[HSE] CsYO2 (space group P63/mmc): calculated band gap = 4.24 eV
[HSE] triclinic K2In2Al3F13 (space group #2): calculated band gap = 3.01 eV
[r²SCAN] monoclinic Bi2HgSe2Br4 (space group #12): calculated band gap = 1.84 eV
[HSE] Na2CS3 (space group P-62m): calculated band gap = 1.22 eV
[HSE] hexagonal CuGeI3 (space group #182): calculated band gap = 1.92 eV
[r²SCAN] cubic ScTaTcCo (space group #216): calculated band gap = 0.00 eV
[HSE] tetragonal BiOCl (space group P4/nmm): calculated band gap = 3.60 eV [measured: band gap 3.3 eV (matlockite, indirect, approximate)]
[r²SCAN] cubic CaYHg2 (space group #225): calculated band gap = 0.00 eV
[r2SCAN+U] bartelkeite (PbFeGe3O7(OH)2·H2O): calculated band gap = 2.69 eV
[DD-r2SCANH with spin-orbit coupling] orthorhombic ZnGa3TiN5 (space group #20): calculated band gap = 4.23 eV
[DD-RSH-CAM with spin-orbit coupling] rhombohedral Ba2Sr2Ti3GeO12 (space group #166): calculated band gap = 4.79 eV
[r2SCAN+rVV10] trigonal Tb6MgO6Cl8 (space group #164) (remark: 4f levels left out): calculated band gap = 4.69 eV
[r²SCAN] RbBaIrH6 (space group P4/nmm): calculated band gap = 3.28 eV
[HSE] orthorhombic BeIBr (space group #65): calculated band gap = 4.97 eV
[HSE] tetragonal CrTeI (space group #109): calculated band gap = 0.95 eV
[r2SCAN+rVV10] orthorhombic NaCaNbS4 (space group #62): calculated band gap = 2.54 eV
[HSE] tetragonal strontium hydride chloride (space group #129): calculated band gap = 5.07 eV
[r²SCAN] monoclinic KFeSeS (space group #12): calculated band gap = 1.19 eV
[HSE] monoclinic Hg3TiMoO2F8 (space group #4): calculated band gap = 3.26 eV
[HSE] ThO(CO3) (space group Amm2): calculated band gap = 6.18 eV
[HSE] cubic Bi(HF2)3 (space group #200): calculated band gap = 6.64 eV
[r²SCAN] monoclinic bismuth(I) chloride (space group #12): calculated band gap = 0.90 eV
[HSE] 24R-SiC (space group R3m): calculated band gap = 2.61 eV [measured: band gap 2.73 eV (24R, indirect, exciton energy gap, free-exciton binding energy not added, low temperature, optical absorption and luminescence)]
[HSE] tetragonal ThZnAsN (space group #129): calculated band gap = 1.10 eV
[HSE] K7TaAs4 (space group Pmn21): calculated band gap = 1.88 eV [measured: band gap 1.8 eV]
[r²SCAN] rhombohedral potassium iodate (space group #148): calculated band gap = 4.69 eV [measured: KIO3 (P1): optical gap 4.02 eV (single crystal, 298 K, optical absorption edge)]
[r2SCAN+rVV10] orthorhombic CuAuThTe3 (space group #63): calculated band gap = 0.00 eV
[HSE] orthorhombic potassium tetrabromoindate (space group #52): calculated band gap = 4.10 eV
[HSE] tetragonal zirconium oxide sulfide: calculated band gap = 1.66 eV
[HSE] hexagonal indium trichloride (space group #194): calculated band gap = 4.18 eV
[HSE] trigonal Zn2InAsSe2 (space group #156): calculated band gap = 1.12 eV
[r²SCAN] BaTa2O6 (space group P4/mmm): calculated band gap = 2.69 eV [measured: BaTa2O6 (orthorhombic): band gap 4.1 eV]